Simulation summary

Crystal & Symmetry & Case & measured & Functional & Mean atomic volume [Å3/atom] \\
\hline
orthorhombic Hf1 Si4 Ti2 V1 & Pmm2, orthorhombic & - & - & MACE-MPA-0 (machine-learned potential) & 15.2 \\
graphite (carbon) & P6_3/mmc, hexagonal & +3% equibiaxial strain in (0001) & unstrained C (P63/mmc): volume 8.82 Å³/atom (diffraction) & DFT (LDA) & 9.1 \\
rhombohedral Ga6 O1 & R-3m, rhombohedral & - & - & DFT-r2SCAN & 20.5 \\
wurtzite beryllium sulfide & - & external pressure of 5 GPa & - & DFT-PBE & 13.8 \\
CoPt3Ge4 & Pm & +1.6% biaxial strain in the (010) plane & - & MACE-MPA-0 (machine-learned potential) & 16.1 \\
cubic ordered Cd0.5Mg0.5 & Pm-3m, cubic & - & Cd0.5Mg0.5 (Pmma): volume 21.31 Å³/atom (diffraction) & DFT-PBE & 21.6 \\
orthorhombic Co1 Fe1 Ni1 Pt1 & Pmmm, orthorhombic & +1% equibiaxial strain in (001) & - & PET-OMat-S (machine-learned potential) & 12.5 \\
Hf4AlGa & P4/mcc & - & - & DFT-PBE & 20.2 \\
trigonal Ge1 Se1 Sn2 Te2 & P-3m1, trigonal & - & - & PET-OMat-S (machine-learned potential) & 29.1 \\
monoclinic ordered Sc0.5Ga0.125Al0.375N & Pm, monoclinic & uniaxial strain ε = -1% along [100] & - & DFT-PBEsol & 9.9 \\
tetragonal O8 Sn1 Ti1 Zr2 & I-42m, tetragonal & - & - & rigid-ion Morse (force field) & 11.1 \\
monoclinic ordered Na0.5Li0.5YSe2 & Cm, monoclinic & - & - & SevenNet-l3i5 (machine-learned potential) & 24.7 \\
WCrSi4 & Cmmm & +0.8% biaxial strain in the (001) plane & - & DFT (LDA) & 12.6 \\
tetragonal As1 Ga2 In1 Sb2 & I-4m2, tetragonal & uniaxial strain ε = +1% along [100] & - & DFT (LDA) & 27.9 \\
Al2Ga4P3As3 & P1 & -1% uniaxial strain along [010] & - & PET-MAD-S 1.6+D3(BJ) (machine-learned potential) & 21.1 \\
rhombohedral Al2 La1 O6 Sc1 & R32, rhombohedral & - & - & DFT-PBE & 10.6 \\